| Formula | Space group | System | observed | Theory | Remark | Volume [Å³/atom] |
|---|---|---|---|---|---|---|
| GaAl4N2P3 | I-4m2 | -1.6% biaxial strain in the (001) plane | - | DFT (PBEsol) | - | 15.5 |
| tetragonal Ag2InGaS4 | I-4 | - | - | optB88-vdW | - | 23.9 |
| beta1-Cu3Al | - | - | - | DFT (r2SCAN) | - | 12.1 |
| cubic WGe | P213 | uniaxial strain ∥ [111]: -4.5% | - | SevenNet-l3i5 (machine-learned potential) | - | 15.4 |
| Co4HfNbSi4 | Cmmm | +1.6% uniaxial strain along [100] | - | HSE12s | - | 12.7 |
| infinite-layer CaCuO2 | - | - | - | vdW-DF2 | - | 12.8 |
| Nb2MoPt | Fm-3m | - | - | DFT (PBEsol) | - | 16.4 |
| Zn2SnSiN4 | I-4 | - | - | PET-MAD-S 1.6 (machine-learned potential) | - | 11.8 |
| hexagonal antiperovskite Ba3NSb | - | - | - | hybrid DFT (HSE06) | - | 33.3 |
| trigonal Hf2NbTe6 | P-31m | - | - | vdW-DF-cx | - | 27.7 |
| HfSiO4 | I41/amd | +2% biaxial strain in the (100) plane | unstrained HfSiO4 (I41/amd): volume 10.73 Å³/atom (diffraction) | PET-MAD-S 1.6 (machine-learned potential) | - | 11.1 |
| orthorhombic MgIn2Ru3Ir3Sn3 | Imm2 | - | - | SevenNet-l3i5 (machine-learned potential) | - | 16.8 |
| cubic TiRu2 | Fd-3m | - | - | AM05 | - | 14.8 |
| tetragonal In3Sn | I4/mmm | - | - | DFT (PBEsol) | - | 25.8 |
| Hg3As2I2 | C2/m | at 1 GPa | - | r²SCAN+D3(BJ) | - | 30.0 |
| tetragonal Ba3AlO4F | I4/mcm | - | - | DFT (r2SCAN) | - | 16.7 |
| gamma-P3N5 | - | uniaxial strain ∥ [100]: -3% | unstrained P3N5 (Imm2): volume 9.25 Å³/atom (diffraction) | DFT (PBEsol) | - | 9.1 |
| orthorhombic CsPO3 | Immm | - | - | hybrid DFT (HSE06) | - | 22.9 |
| tetragonal Ti2WIn | P4/mmm | uniaxial strain ∥ [110]: +1% | - | DFT (r2SCAN) | - | 17.5 |
| tetragonal ordered Sc0.5Al0.5N | I41/amd | -3% biaxial strain parallel to (110) | - | r²SCAN+rVV10 | - | 9.5 |
| orthorhombic ZrTiNbAu | Cmm2 | - | - | hybrid DFT (HSE06) | - | 18.5 |
| cubic Cs2WBr6 | Fm-3m | - | volume 34.34 Å³/atom (diffraction) | AM05 | doubtful: a missing or small moment may come from starting with too little spin, or none | 33.0 |
| orthorhombic Cu2SiSe3 | Imm2 | 2 GPa | - | optB86b-vdW | - | 20.4 |
| MgHfSiO5 | Cc | - | - | r²SCAN+D3(BJ)-ATM | - | 12.1 |
| W2Mo2Te7Se | Pm | - | - | rev-vdW-DF2 | - | 25.9 |
| rhombohedral In5Ga2As7 | R3m | - | - | PET-OMAD-S (machine-learned potential) | - | 26.7 |
| tetragonal LiGaS2 | I-42d | - | LiGaS2 (Pna21): volume 19.90 Å³/atom (diffraction) | DFT (r2SCAN) | - | 20.0 |
| monoclinic In3GaP2Sb2 | C2 | - | - | DFT (r2SCAN) | - | 28.5 |
| orthorhombic Pb7HgTe8 | Pmmm | - | - | hybrid DFT (HSE06) | - | 33.8 |
| trigonal In7Sn2 | P-31m | +0.8% biaxial strain parallel to (11-20) | - | DFT (PBEsol) | - | 26.0 |
| orthorhombic Sr4N2Se | Cmcm | - | - | PET-OMat-S (machine-learned potential) | - | 24.5 |
| pyrite-type PbO2 | Pa-3 | - | PbO2 (P42/mnm): volume 13.88 Å³/atom (diffraction) | SevenNet-l3i5 (machine-learned potential) | - | 13.5 |